First-principles data

formula	space group	case	theory	remark	ionization potential (IP) [eV]	observed
WMoS2Se2	Cm, no. 8	sheet, 1-layer	LDA	-	5.8	-
HfO2	P42/nmc, no. 137	(100) surface, t_film = 14.4 Å	vdW-DF-cx	-	5.8	-
ordered InTe0.5Se0.5	P63mc, no. 186	sheet, 1-layer	r2SCAN+D3(BJ)	doubtful	5.6	-
MgNiO2	R-3m, no. 166	(11-20) surface, t_film = 4.5 Å	GGA-PBEsol	-	4.0	-
ordered Ge0.75Si0.25	P63mc, no. 186	(10-10) surface, film thickness: 10.4 Å, termination: H	r2SCAN+rVV10	-	4.6	-
ordered MgS0.5Se0.5	P3m1, no. 156	(11-20) surface, t_film = 8.3 Å	HSE06@PBE	-	7.1	-
neighborite (NaMgF3)	-	(100) surface, t_film = 11.0 Å	r²SCAN	-	8.5	-
ScAgS2	R3m, no. 160	(11-20) surface, t_film = 5.5 Å	GGA-PBE	-	5.6	-
Bi2Sb2SeS5	-	sheet	GGA-PBE	doubtful	6.1	-
rutile-type CaBr2	P42/mnm, no. 136	(001) surface, t_film = 11.0 Å	SCAN	-	6.6	-
delta-GaSe	-	sheet, 3L	PBE0@PBE	-	6.0	GaSe (P-6m2): ionisation energy 5.4 eV (ultraviolet photoemission in ultrahigh vacuum)
ordered Si0.5Ge0.5	Imm2, no. 44	(010) surface, film thickness: 19.4 Å, termination: H	GGA-PBE	-	4.3	-
Nb2O5	Pmmn	(010) surface, 19.3 Å film	GGA-PBEsol	-	5.8	Nb2O5 (phase not stated): ionisation energy 7.79 eV
wurtzite GaAs	P63mc	(11-20) surface, 4.1 Å film	r²SCAN	-	5.8	GaAs (F-43m): ionisation energy 5.56 eV
Bi2Se2Te	-	sheet	GGA-PBE	-	5.9	-
SbAs	R3m, no. 160	(11-20) surface, t_film = 10.1 Å	r²SCAN	-	4.8	-